Computed values

In the lab, GaP (F-43m) shows a zone-centre TO phonon of 367.3 cm⁻¹ (Raman).
Q: What does rVV10 give for cubic gallium phosphide?
A: The TO phonon at Γ is 341 cm⁻¹.

Q: What does revTPSS give for C14 TiCr<sub>2</sub> (P6<sub>3</sub>/mmc, #194)?
A: The isotropic shear modulus is 78.6 GPa, the isotropic Young's modulus is 210 GPa, the isotropic Poisson's ratio is 0.338, the elastic constant C11 is 344 GPa, the elastic constant C12 is 152 GPa and the elastic constant C13 is 159 GPa.

In experiments on NdVO4 (I41/amd), the optical gap is 3.72 eV (at room temperature, by reflectance and optical absorption, on a single crystal).
Q: What does HSE06 give for wakefieldite-(Nd) (neodymium vanadate) (on the r2SCAN structure) (remark: 4f levels left out)?
A: The computed band gap is 4.5 eV.

Q: What does r2SCAN, corrected for spin-orbit coupling give for BiPS4 (Ibca)?
A: The formation energy is -0.3 eV per atom.

Experiment gives Gd3Ga5O12 (Ia-3d) a band gap of 5.7 eV (garnet, 298 K).
Q: What does r2SCAN+D3 give for GGG (gadolinium gallium garnet)?
A: The computed least direct gap is 4.10 eV.

Experimentally, Rh2 Y1 (Fd-3m) has a = 7.459 Å (C15 Cu2Mg type).
Q: What does revTPSS give for Rh2 Y1 (Fd-3m, #227)?
A: The lattice constant a is 7.465 Å.

When ZnMn2O4 (I41/amd) is measured, the formation enthalpy is -1337 kJ/mol (hetaerolite, 298.15 K).
Task: estimate the LAK result for ZnMn2O4 (I41/amd).
Answer: formation energy -2.1 eV per atom

When CuGaSe2 (I-42d) is measured, the electronic permittivity is 7.3 (298 K, from refractive index squared).
Task: estimate the r2SCAN with independent particles and HSE06's gap result for chalcopyrite copper gallium diselenide (on the r2SCAN structure).
Answer: electronic permittivity 8.16